First-principles data

cubic Mn₃ZnC in Pm3̄m was studied in PBEsol, where its density of states within about 0.2 eV of the Fermi level equals 1.015 states/eV per atom, its spin polarisation near the Fermi level equals -31.01 % and its largest spin moment on one atom equals 1.718 μB. Measurements on it find an ordered moment of 1.3 μB (powder, for Mn, 295 K, neutron diffraction).